Computed values

At the GGA-PBE level, Sn3GeSi2N8 in Pm (-1.6% biaxial strain in the (010) plane) shows a distance from silicon to the furthest atom in its first coordination sphere of 1.837 Å and an out-of-plane strain normal to (010) of 0.769 %. At the DFT-LDA level, PbSi4C3Ge2 in R3m shows an electronic DOS in a window of about ±0.2 eV centered on the Fermi energy of 0.221 states/eV per atom. At the GGA-PBE level, In1 Se1 in P63/mmc (remark: doubtful: it includes the strain energy of another functional's geometry) shows an E_form of -0.43 eV per atom. Measurements on In1 Se1 (phase not stated) find a formation enthalpy of -118 kJ/mol (298.15 K). At the GGA-PBEsol level, cubic BaTiO3 in Pm-3m (+3% biaxial strain in the (110) plane, other dimensions held) shows a strain energy per atom of 27.82 meV per atom and an average in-plane stress (tensile positive) of 11.23 GPa. At the GGA-PBE level, Cu6 Pt1 Rh1 in P-6m2 (-2% isotropic strain within the (10-10) plane) shows a mean atomic volume of 12.7 A^3/atom. According to MACE-MPA-0 (machine-learned potential), Cd1 Cu2 O4 Zn1 in Pmm2 has a mean atomic volume of 10.9 A^3/atom. According to HSE06@PBE, Hf4 S7 Se1 in P3m1 (-0.75% isotropic strain within the (0001) plane) has a theoretical minimum direct band gap of 1.740 eV. At the GW (G₀W₀@PBEsol) level, Ge1 O6 Si2 in C2 (+2% [001] uniaxial strain) shows a theoretical band gap of 7.61 eV. At the DFT-LDA level, carobbiite (KF) (+2.4% isotropic strain within the (001) plane) shows a mean atomic volume of 17.8 A^3/atom. Measurements on unstrained KF (Fm-3m) find a volume of 19.11 Å³/atom (diffraction). At the WC level, Hf2 O6 Zr1 in Immm (remark: doubtful: it includes the strain energy of another functional's geometry) shows an E_form of -3.61 eV per atom. At the SCAN level, cubic ReO3 shows a mean atomic volume of 13.1 A^3/atom. As measured, it has a volume of 13.02 Å³/atom (diffraction). According to GGA-PBEsol, Mo2 Nb1 O8 V1 in Pmmm (pressure: 3 GPa) (remark: doubtful) has an electronic DOS in a window of about ±0.4 eV centered on the Fermi energy of 0.555 states/eV per atom. At the GFN1-xTB (tight binding) level, Mo2 S3 Se1 in C2/m (+0.8% isotropic strain within the (100) plane) shows a theoretical band gap of 1.42 eV. In the lab, Mo2 S3 Se1 (alloy, P63/mmc) shows an optical gap of 1.79 eV (1 layer, photoluminescence). According to GGA-PBEsol, In1 N12 Sc2 Y9 in C2/m (+3% [001] uniaxial strain) has a theoretical band gap of 0.39 eV. According to GGA-PBE, Pb4PtO6 in R-3c has a m_e* of 0.40 m_0. At the PBEsol+D3(BJ) level, Cs6 S6 Sn1 Zn1 in Cm (remark: doubtful) shows a hole effective mass (harmonic mean over directions) of 5.545 m_0. At the r2SCAN meta-GGA level, Al3PAsSb in Imm2 (remark: doubtful) shows a m_e* of 0.34 m_0. According to RPBE, Hf1 O6 Pb2 Ru1 in I4/m has a magnetic moment per atom of 0.20 μ_B/atom. According to GGA-PBEsol, Te1 Zn1 in P63mc (-0.5% [0001] uniaxial strain) has a strain energy per atom of 0.234 meV per atom and a uniaxial stress σ (positive in tension) of -0.428 GPa. At the rev-vdW-DF2 level, Hf1 S4 Ti1 in P3m1 shows a mean atomic volume of 20.8 A^3/atom. At the r2SCAN meta-GGA level, Co2 F9 K3 in P63/mmc shows a theoretical gap between occupied and unoccupied bands at the sampled k-points (may overestimate the band gap, reported as 0 below 0.1 eV) of 0.87 eV. At the SevenNet-0 (machine-learned potential) level, CdRuP2 in R3m (remark: doubtful: it relaxed to a cell whose proportions differ from the given one's by over 8%) shows an E_form of -0.11 eV per atom. According to optB86b-vdW+U, spinel ZnCr2O4 (-1.2% isotropic strain within the (001) plane) (remark: not the ground state) has a maximum atom-resolved spin moment of 2.928 μB. According to SevenNet-l3i5 (machine-learned potential), BaCaSn2O6 in P4/mmm has a mean atomic volume of 14.1 A^3/atom. At the GGA-PBE level, Al2 Cd1 Hf1 O6 in P-3m1 (+3% isotropic strain within the (0001) plane) (remark: without LO-TO splitting) shows a highest optical phonon frequency at Γ of 916 1/cm. According to GGA-PBEsol, W3Mo2N5 in Amm2 (+0.8% biaxial strain in the (100) plane) has an electronic DOS in a window of about ±0.2 eV centered on the Fermi energy of 0.518 states/eV per atom and an average in-plane stress (tensile positive) of 5.498 GPa. At the LAK level, GeHg2SnO5 in P3m1 shows a theoretical band gap of 0.00 eV. According to GGA-PBEsol, Th2Sn3Bi3 in R-3m (+3% uniaxial strain along [0001]) has a theoretical band gap of 0.00 eV. At the GGA-PBE level, wurtzite CuI (+3% [0001] uniaxial strain) shows a strain energy per atom of 4.491 meV per atom and a uniaxial stress σ (positive in tension) of 1.762 GPa. At the GGA-PBEsol level, Ba1 Cd4 Si4 Sr1 in Cm (+2% isotropic strain within the (001) plane) (remark: doubtful) shows an electronic DOS in a window of about ±0.2 eV centered on the Fermi energy of 0.324 states/eV per atom. According to GGA-PBEsol, I1 K1 in Pm-3m (+2.4% biaxial (110) strain at constant perpendicular cell length) has a m_e* of 0.28 m_0. In the lab, unstrained I1 K1 (rock salt, Fm-3m) shows an electron mass of 0.54 m_e (polaron mass). According to GGA-PBEsol, Al2 Ba1 Hf1 O6 in P4/mmm has a lowest zone-center optical phonon frequency (negative if imaginary) of -223.0 1/cm.